According to r2SCAN+rVV10, 4H-SnS2 (P63mc) has a lattice parameter a of 3.662 angstrom, a c-axis lattice parameter of 11.93 angstrom, a crystallographic density Dx of 4.385 g cm⁻³ and a nearest-neighbor distance averaged over all atoms of 2.572 angstrom. Measurements on it find a = 3.647, c = 11.811 Å (4-layer polytype). Measurements on SnS2 (α) find a density of 4.5 g/cm³. According to DFT (r2SCAN), RaMoF₆ (R3̄m) has a lattice parameter a of 7.644 angstrom, a c-axis lattice parameter of 7.461 angstrom, a crystallographic density Dx of 5.752 g cm⁻³ and a nearest-neighbor distance averaged over all atoms of 2.074 angstrom. According to DFT-PBEsol, KU₂Se₆ (Immm) has a lattice parameter a of 3.932 angstrom, a lattice parameter b of 5.485 angstrom, a c-axis lattice parameter of 21.51 angstrom, a crystallographic density Dx of 7.082 g cm⁻³ and a nearest-neighbor distance averaged over all atoms of 2.841 angstrom. Experimentally, it has a = 4.059, b = 5.558, c = 21.683 Å (153 K, diffraction, on the paper's own axes). According to DFT (r2SCAN), TiNb₄N₅ (C2/m) (at 3 GPa) has a lattice parameter a of 10.32 angstrom, a lattice parameter b of 3.036 angstrom, a c-axis lattice parameter of 7.637 angstrom, a crystallographic density Dx of 7.795 g cm⁻³, a nearest-neighbor distance averaged over all atoms of 2.145 angstrom and a shortest Ti–neighbor distance in the first coordination shell of 2.085 angstrom. At the DFT (r2SCAN) level, ordered Zr₀.₅Ti₂.₅O₄ (Cmmm) shows a lattice parameter a of 5.922 angstrom, a lattice parameter b of 8.312 angstrom, a c-axis lattice parameter of 5.907 angstrom, a crystallographic density Dx of 5.238 g cm⁻³ and a nearest-neighbor distance averaged over all atoms of 2.072 angstrom. At the r2SCAN+D3(BJ) level, AsSb₅ (Cm) ((001) biaxial strain, ε = -1.6%) shows a lattice parameter a of 11.90 angstrom, a lattice parameter b of 4.045 angstrom, a c-axis lattice parameter of 8.809 angstrom, a crystallographic density Dx of 6.056 g cm⁻³, a nearest-neighbor distance averaged over all atoms of 2.766 angstrom and a shortest As–neighbor distance in the first coordination shell of 2.669 angstrom. At the DFT-PBEsol level, MnAu₂Ag₆ (P1̄) (under uniaxial strain of -2% in the [100] direction) shows a lattice parameter a of 3.917 angstrom, a lattice parameter b of 6.408 angstrom, a c-axis lattice parameter of 6.517 angstrom, a crystallographic density Dx of 12.31 g cm⁻³, a nearest-neighbor distance averaged over all atoms of 2.795 angstrom and a shortest Au–neighbor distance in the first coordination shell of 2.764 angstrom. At the DFT (r2SCAN) level, Ca₄CdSn₂ (R3̄m) (at 8 GPa) shows a lattice parameter a of 5.098 angstrom, a c-axis lattice parameter of 24.83 angstrom, a crystallographic density Dx of 4.547 g cm⁻³, a nearest-neighbor distance averaged over all atoms of 3.079 angstrom, a shortest Sn–neighbor distance in the first coordination shell of 3.055 angstrom and a maximum first-shell bond length around tin of 3.181 angstrom.